Simulation summary

Crystal, Space group, Case, Theory, Remark, Result, measured
Nb3ZrO8, I-42m, "(110)-plane biaxial strain: +1.5%, cell clamped out of plane", MACE-MPA-0 (machine-learned potential), -, energy relative to the unstrained structure -0.729 meV per atom; direction-averaged in-plane stress σip (positive for tension) 1.045 GPa, -
cubic LaAlO3, -, -, PET-OMat-S (machine-learned potential), -, frequency of the lowest Γ-point optical mode (negative values denote imaginary frequencies) 134.6 cm-1, -
NbC, P-6m2, -, LDA, -, E_f -0.20 eV atom⁻¹, "NbC (Fm-3m): formation enthalpy = -140.45 kJ/mol, or -0.72782 eV/atom (298 K)"
cubic Cs3Sb, Fm-3m, at 0.5 gigapascals, PBEsol, -, calculated band-gap energy 0.97 eV, "Cs3Sb (DO3, Fm-3m) at ambient pressure: band gap = 1.6 eV"
Nb2CN, P4/mmm, (001)-plane biaxial strain: +1%, PBEsol, doubtful, energy relative to the unstrained structure 4.445 meV per atom, -
SiGeO4, Cmmm, -, HSE06, -, calculated band-gap energy 4.33 eV, -
SrGa2H2, P-3m1, -, PET-OMat-S (machine-learned potential), -, volume per atom 15.8 Å3/atom, volume = 15.71 Å³/atom (diffraction)
Mn3NiN, Pm-3m, "+1.5% uniaxial strain along [001], other dimensions held", SevenNet-l3i5 (machine-learned potential), -, energy relative to the unstrained structure 1.431 meV per atom; applied uniaxial stress (σ > 0 for tension) 2.568 GPa, -
hexagonal-diamond Ge, -, -, r2SCAN, -, G_VRH 54.08 GPa; VRH Young's modulus 129.3 GPa; C11 150.9 GPa; C12 37.26 GPa; C13 22.13 GPa; C33 171.2 GPa, "Ge (Fd-3m): shear modulus = 54.8 GPa, Young's modulus = 131.6 GPa (isotropic aggregate from single-crystal elastic data)"
Cu6PtGa, P4/mmm, (110)-plane biaxial strain: -1%, PBE, -, volume per atom 12.8 Å3/atom, -
SnGe5, P21, -, PBEsol, -, lattice constant a 6.008 Å; lattice constant b 6.077 Å; c 7.210 Å; ρ_calc 6.079 g/cm^3; mean NN distance 2.510 Å; cell angle beta (conventional cell) 90.30 degrees, -
PtCu, P4/mmm, at 6 gigapascals, WC, -, DOS within ~0.2 eV of EF 0.894 states/eV per atom; average Fermi velocity 3.995 10⁵ m/s, -
ZrHf3O8, P-4m2, on the lattice of ZrTi3O8, optB88-vdW, -, average electron effective mass 0.57 mₑ, -
tr6-CaSi2, -, -, PBEsol, -, DOS within ~0.2 eV of EF 0.175 states/eV per atom, -
TiZrO4, Cmmm, -, PBEsol, -, volume per atom 11.5 Å3/atom, -
SnSi5C6, P3m1, at 15 GPa, GFN1-xTB (tight binding), -, volume per atom 10.9 Å3/atom, -
CoAl, R-3m, "ordered, space group R-3m", optB88-vdW, -, calculated band-gap energy 0.00 eV, "CoAl (Pm-3m): band gap = 0 eV (metallic, no gap)"
HgTe, F-43m, -, PBEsol, -, longitudinal wave velocity of the polycrystalline aggregate 2.801 km/s; transverse wave speed cT in a polycrystalline solid 1.344 km/s; Debye characteristic temperature from elastic data 137.9 K, "longitudinal speed of sound = 2.76 km/s (298 K), Debye temperature = 142 K (zinc blende, from elastic constants)"
WMo3S8, Pmm2, "(001)-plane biaxial strain: +2.4%, cell clamped out of plane", PET-OMat-S+D3(BJ) (machine-learned potential), -, energy relative to the unstrained structure 8.699 meV per atom; direction-averaged in-plane stress σip (positive for tension) 3.084 GPa, -
TiSn2HfO8, P-1, -, PBEsol, -, frequency of the lowest Γ-point optical mode (negative values denote imaginary frequencies) 78.33 cm-1, -
SnGeO4, Pmn2_1, +2% strain applied along the [100] axis, PBEsol, -, calculated band-gap energy 0.84 eV, -
Sc2GaAlO6, R3, (0001)-plane biaxial strain: -3%, LDA, -, average electron effective mass 2.22 mₑ, -
BiTaO4, Cmmm, -, PBE, -, volume per atom 14.5 Å3/atom, BiTaO4 (Pnna): volume = 13.72 Å³/atom (diffraction)
InAlO3, R3m, "(11-20)-plane biaxial strain: -3%, cell clamped out of plane", HSE06@PBE, -, calculated band-gap energy 4.30 eV, -
Mg5Cd2O7, I4/mmm, +1.5% biaxial strain in the (001) plane, PBE, -, lattice constant a 3.205 Å; c 30.63 Å; ρ_calc 4.838 g/cm^3; mean NN distance 2.112 Å; smallest first-neighbour distance of cadmium 2.266 Å; first-shell Cd bond distance (max.) 2.321 Å, -
Ba2MnMoO6, Fm-3m, at 4 gigapascals, PBE, -, lattice constant a 8.088 Å; ρ_calc 6.548 g/cm^3; mean NN distance 2.148 Å; average distance from the Mn site to its 6 nearest neighbors 2.091 Å, "Ba2MnMoO6 (rock-salt-ordered double perovskite, Fm-3m) at ambient pressure: a = 8.182 Å"
TlGaAlP3, Imm2, -, PBEsol, -, ρ_calc 4.888 g/cm^3; mean NN distance 2.406 Å; lattice constant a 3.966 Å; lattice constant b 3.977 Å; c 16.98 Å; average distance from the Tl site to its 4 nearest neighbors 2.562 Å, -
LaCuOSe, P4/nmm, -, HSE03, -, calculated band-gap energy 2.49 eV, band gap = 2.8 eV (ZrCuSiAs type)
PbSrTi2O6, P-6m2, -, SevenNet-l3i5 (machine-learned potential), -, E_f -2.47 eV atom⁻¹, -
In4Se3S, P3m1, -, PET-OMat-S+D3(BJ) (machine-learned potential), -, bulk modulus 27 GPa, -
BeTeO4, I-4, -, r2SCAN, -, E_f -1.48 eV atom⁻¹, -
cubic BaFeO3, Pm-3m, -, PBEsol, -, lattice constant a 3.904 Å; ρ_calc 6.729 g/cm^3; mean NN distance 2.114 Å, "a = 3.97 Å (cubic perovskite, powder); BaFeO3 (perovskite type): density = 6.303 g/cm³ (X-ray cell volume)"